Simulation summary

cubic anhydrous zinc sulfate in F-43m was studied in DFT-PBEsol, where its formation enthalpy equals -1.43 eV per atom. When ZnSO4 (Pnma) is measured, the formation enthalpy is -983 kJ/mol, or -1.698 eV/atom (powder, standard thermochemical table).